Computed values

Formula	Symmetry	System	measured	Theory	Volume [A^3/atom]
ordered In0.25Ga0.75P	Pm, monoclinic	at 1.5 GPa	-	PET-OMat-S (machine-learned potential)	22
Ca8CdPd3	P422, tetragonal	-	-	DFT (PBEsol)	28
NO3Sr2Ta	Cmcm, orthorhombic	-2.4% biaxial strain in the (010) plane	-	MACE-MPA-0 (machine-learned potential)	15
AgSnY2	Fm-3m, cubic	-	-	PET-OMAD-S (machine-learned potential)	24
AuBa2La	P4/mmm, tetragonal	-	-	DFT (r2SCAN)	41
TlCoCl3	P63/mmc	-0.8% biaxial strain in the (10-10) plane	-	DFT (PBEsol)	22
GaGeKS3Se	P1, triclinic	-	-	DFT (PBEsol)	26
Ti4ZnPt	Cmmm	-	-	SOGGA	15
Ge2LaMn2N	Cmmm, orthorhombic	+2% biaxial strain in the (001) plane	-	DFT (r2SCAN)	16
theta-manganese mononitride	I4/mmm, tetragonal	-3% uniaxial strain along [110]	-	hybrid DFT (HSE06)	9
MoS8Sn2Zr	C2/m, monoclinic	-	-	DFT (PBEsol)	22
KTlCu4Nb2S8	Pm	-	-	DFT (r2SCAN)	24
3R graphite (carbon)	-	-0.8% biaxial strain in the (0001) plane	unstrained C (R-3m): volume 8.74 Å³/atom (diffraction)	rev-vdW-DF2	9
damiaoite (In2Pt)	-	+2.4% biaxial strain in the (111) plane	unstrained In2Pt (Fm-3m): volume 21.37 Å³/atom (diffraction)	LAK	24
YPt2In	Fm-3m	-	-	SevenNet-0 (machine-learned potential)	20
Al3PAs2	Imm2	-3% biaxial strain in the (001) plane	-	DFT (r2SCAN)	21
BaGe2LaRh2	P4mm, tetragonal	-	-	r2SCAN+SOC	24
AgAlB4	P6/mmm, hexagonal	-	-	MACE-MPA-0 (machine-learned potential)	9
AlN2Y	P3m1, trigonal	-0.5% biaxial strain in the (10-10) plane	-	PET-OMAD-S (machine-learned potential)	14
Cd2Mg2S3Se	C2, monoclinic	-	-	hybrid DFT (HSE06)	25
GeSi2	I41/amd	-2% uniaxial strain along [100]	-	PET-OMat-S (machine-learned potential)	21
As2B4PSb	R3m, rhombohedral	-	-	r2SCAN+D4	14
Ba2Bi3PZn4	C222, orthorhombic	-	-	HSEsol	26
MnNb2Zr	Immm, orthorhombic	-	-	TM	17
Co2IrNiZr2	C2/m, monoclinic	-	-	DFT (PBEsol)	14
ordered Ga0.875Al0.125	Fm-3m, cubic	-	-	PET-MAD-S 1.6 (machine-learned potential)	17
Heusler VNi2Sn	Fm-3m	-	volume 13.74 Å³/atom (diffraction)	rMS-RPBEl	14
AlFeNiTi	F-43m, cubic	+4.5% biaxial strain in the (001) plane	-	mBEEF	13
Ta2PdAu3	P4mm	-	-	DFT (r2SCAN)	17
Li4OI2	I4/mmm	-	-	SevenNet-0 (machine-learned potential)	20
Se8Sr6Zr	Fm-3m, cubic	-	-	PET-OMAD-S (machine-learned potential)	31
AuCs5O2Te	P4/mmm, tetragonal	-	-	PET-OMat-S (machine-learned potential)	41